DFT results

crystal, experiment, functional, elastic stiffness coefficient c33 [GPa], elastic stiffness coefficient c44 [GPa], ν (Hill average), aggregate compressional wave velocity V_P [km/s], shear sound speed (polycrystalline) [km/s], Θ_D (elastic) [K]
argutite (germanium(IV) oxide), "C33 = 599.4 GPa (single crystal, ultrasonics), C44 = 161.5 GPa (single crystal, ultrasonics), Poisson's ratio = 0.256 (rutile, 293 K, Hill average of single-crystal elastic constants, ultrasonic pulse), longitudinal speed of sound = 8.56 km/s (rutile, 298 K), transverse speed of sound = 4.9 km/s (rutile, 298 K), Debye temperature = 870 K (tetragonal)", PBEsol, 533.3, 142.2, 0.258, 8.152, 4.659, 729.6